Simulation summary

crystal & symmetry & experiment & method & result \\
\hline
cubic BaZrO3 & Pm-3m & volume = 14.73 Å³/atom (diffraction) & r²SCAN & volume 14.9 Å^3/atom \\
SrAg3GaSe4 & C2/m & - & r²SCAN & mass per unit volume 6.20 g cm⁻³; formation energy with respect to competing phases 40 meV atom⁻¹; E$_{coh}$ 3.37 eV atom⁻¹ \\